DFT results

Ga4InP5 (I-4, #82); DFT-PBE; orientationally averaged effective hole mass (harmonic average): 0.205 m_e
cubic PbCsBr3 (Pm-3m, #221), at 2 GPa; HSE06@PBE; computed minimum vertical band gap: 1.825 eV
YScMgO4 (Aem2, #39), at 3 GPa; DFT-r2SCAN (remark: doubtful); orientationally averaged effective hole mass (harmonic average): 3.215 m_e
GaInAl2N4 (P2/m); DFT-PBEsol; Hill-averaged shear modulus G_H: 143.5 GPa; Hill Young's modulus E_H: 356.0 GPa; Poisson's ratio (Hill): 0.240; isotropic aggregate V_P: 8.154 km s⁻¹; isotropic aggregate V_S: 4.769 km s⁻¹
CrSb2 (Fdd2, #43); DFT-PBE; average volume per atom: 23.0 Å³/atom [expt.: CrSb2 (Pnnm): volume = 22.59 Å³/atom (diffraction)]
SnGeSiO6 (P2, #3); DFT-PBEsol; effective mass of electrons: 0.48 m_e
Ti2Yb2O7 (Fd-3m, #227), +1.5% biaxial strain in the (001) plane; HSEsol (remark: 4f levels left out); computed bandgap: 3.98 eV
Na2CO3 (C2/m, #12), +1.5% biaxial strain in the (001) plane; DFT-r2SCAN; effective mass of electrons: 0.61 m_e
MoSiAs (P4/nmm); AM05; bulk modulus K: 176 GPa
SnVSe4 (P2/m, #10); PBE+D3(BJ); electronic density of states near the Fermi level (within about 0.2 eV): 0.558 states/eV per atom; spin polarization ratio near the Fermi energy: 48.08 %; largest local spin magnetic moment μ_spin: 0.931 μB
Ti3Si3N8 (R-3m), on the lattice of Ge3Si3N8; DFT-PBE; average nearest-neighbor distance: 1.897 Å; average distance from the Ti site to its first coordination shell: 1.945 Å
W2SeTe3 (P3m1, #156); DFT-PBE (remark: doubtful: it includes the strain energy of another functional's geometry); ΔH_f: -0.08 eV per atom
InP3 (R-3m); DFT-r2SCAN (remark: doubtful); electronic density of states near the Fermi level (within about 0.2 eV): 0.098 states/eV per atom
Sn2GeSi (R3m, #160); SevenNet-l3i5 (machine-learned potential); c44: 18.87 GPa; Poisson's ratio (Hill): 0.352; Vickers hardness H_V from an empirical formula: 2.765 GPa; isotropic aggregate V_P: 4.014 km s⁻¹; isotropic aggregate V_S: 1.916 km s⁻¹; θ_D from elastic constants: 210.9 K
Bi2Se3 (Pnma, #62), -4.5% biaxial strain in the (010) plane; PBE+D3(BJ); E_strain: 25.49 meV atom⁻¹; direction-averaged in-plane stress σ_ip (positive for tension): -3.456 GPa
RbI3 (I4/mmm, #139); DFT-PBE (remark: doubtful: it relaxed to a cell whose proportions differ from the given one's by over 8%); average volume per atom: 49.7 Å³/atom
Ti2ZrHfO8 (C222, #21), +0.75% biaxial strain in the (001) plane; DFT-PBEsol; longest Ti–X distance (X = first-shell neighbor): 1.978 Å; strain along the (001) plane normal: -0.898 %
InAlSc8N10 (R-3m, #166), at 3 GPa; DFT-PBE; average volume per atom: 11.2 Å³/atom
Ba2N (R-3m, #166); DFT-PBE; average volume per atom: 35.4 Å³/atom [expt.: volume = 35.03 Å³/atom (293 K, diffraction)]
HgCd2Zn2Se5 (P3m1, #156); DFT-PBE; average volume per atom: 27.5 Å³/atom
Cd3MnSeTe3 (Amm2, #38), at 4 GPa; DFT-PBEsol; largest local spin magnetic moment μ_spin: 4.065 μB
TiZr6Te2 (P-62m, #189); SevenNet-0 (machine-learned potential); bulk modulus K: 86 GPa
Ti3La2Li2O10 (I4/mmm, #139), at 4 GPa; PBEsol+U; computed bandgap: 2.57 eV [expt.: Ti3La2Li2O10 (I4/mmm) at ambient pressure: band gap = 3.64 eV (powder)]
AlCuI4, nanosheet; HSE03; conduction band minimum below the vacuum level: 4.20 eV